Simulation summary

[r²SCAN+rVV10] beta-O₂Pb (P4₂/mnm), under uniaxial strain of -0.75% in the [100] direction (remark: doubtful: the cells may differ in a second way, such as a distortion that only some of them made, so their differences needn't come from the stated change): volume = 14 Å³/atom; vs expt.: unstrained O2Pb (P42/mnm): volume 13.88 Å³/atom (diffraction)
[hybrid DFT (HSE06)] In₂PtSc₃ (P4/mmm): lowest optical phonon at the zone centre (negative if imaginary) = 50.14 cm⁻¹
[PET-OMat-S (machine-learned potential)] CuLuSi (P6₃mc), (0001) in-plane biaxial strain of +3%, no out-of-plane cell relaxation (remark: without LO-TO splitting): top optical phonon = 280 cm-1
[rSCAN] PtSe₆SnTi (R3) (remark: doubtful: it includes the strain energy of another functional's geometry): energy of formation = -0.7 eV/atom
[DFT (PBEsol)] RbLiCdO2 (C2/m), +3% biaxial strain in the (001) plane, other dimensions held (remark: doubtful): mean electronic relative permittivity = 3.963, long-wavelength refractive index (mean over directions) = 1.991
[DFT (r2SCAN)] GeLaPRu₂ (I4mm): lattice constant a = 4.178 Å, lattice constant c = 10.27 Å, density = 8.236 g/cm³, mean distance to the nearest neighbour = 2.531 Å, shortest distance from Ge to its first shell of neighbours = 2.451 Å, longest distance from Ge to its first shell of neighbours = 2.831 Å
[DFT (r2SCAN)] Ba₂Li₂S₅Zr (C2/m), -1% biaxial strain parallel to (001): computed band gap = 1.3 eV
[N12] BiCsF₆Tl₂ (R3) (remark: doubtful): hole mass (harmonic mean over directions) = 3.164 m_e